GGA-PBEsol run on cubic Ba₂ZrTiO₆ in Fm3̄m, #225, La-for-Zr substitution, site fraction 1/4 (remark: doubtful) finished: net spin magnetic moment per cell = 0.993 μ_B
HSE run on monoclinic Sr₃Ga₈ in C2/m, #12, Cd-for-Ga substitution (site 2 of 4), site fraction 1/24 finished: D(E) averaged from about 0.4 eV below to about 0.4 eV above E_F = 0.315 states/eV per atom
TASK run on trigonal Pb₂CdI₆ in P3̄1m, #162 finished: conduction-band effective mass = 0.83 mₑ
HSE run on Ni in R-3m finished: calculated E_gap = 0.00 eV; vs expt.: Ni (Fm-3m): band gap 0 eV (a metal, no gap)
GGA-PBEsol run on triclinic Li₂AlGaTeSe₃ in P1, #1 finished: mean separation ⟨d⟩ between selenium and its 4 closest neighbors = 2.486 angstrom
HSE run on ScPtSn, thin (101̄0)-oriented layer, slab thickness of about 8 Å finished: calculated E_gap = 0.00 eV
GGA-PBEsol run on Ga8P3As3Sb2 in Amm2, Sn substituting for Ga (next to 4 As), 1 in 16 finished: substitution energy = 1.13 eV
GGA-PBEsol run on RaSr3S4 in Cmmm, neutral Sr vacancy (site 1 of 2), 32-atom cell finished: net spin magnetic moment per cell = 2 μ_B, maximum atom-resolved spin moment = 0.278 μ_B
AM05 run on tetragonal Mn₄RhCo₃ in I4/mmm, #139 finished: magnetic moment per atom = 2.01 μB/atom
r2SCAN+SOC run on Ti4AuInC2 in P-6m2 finished: D(E) averaged from about 0.4 eV below to about 0.4 eV above E_F = 0.555 states/eV per atom
GGA-PBEsol run on Bi3TeSe3 in P21/m finished: Debye temperature from elastic constants = 136.8 K
BLYP run on tetragonal CsCo₂S₂(101) in I4/mmm, #139, 7.1 Å thick film finished: magnetic moment per atom = 0.65 μB/atom
HSE run on cubic TaRu₃B in Pm3̄m, #221, neutral Ru-on-B antisite defect, simulation box of 40 atoms finished: D(E) averaged from about 0.4 eV below to about 0.4 eV above E_F = 0.302 states/eV per atom
GGA-PBEsol run on monoclinic PtPdTeSe₃(010) in Pc, #7, 12.0 Å thick film finished: mean distance to the closest neighbouring atom = 2.454 angstrom, film thickness (nucleus to nucleus) = 10.91 angstrom, minimum distance between any two atoms = 2.385 angstrom
PET-OMat-S+D3(BJ) (machine-learned potential) run on trigonal Sn₃PtS₆Se₂ in P3m1, #156, Sb-for-Se substitution (next to 3 Pt), site fraction 1/6 finished: substitution energy = 0.68 eV
rVV10 run on monoclinic BiInTe₃ in P2₁/m, #11, ultrathin sheet, thickness of 2 layers finished: energy of cleavage = 0.26 J m⁻²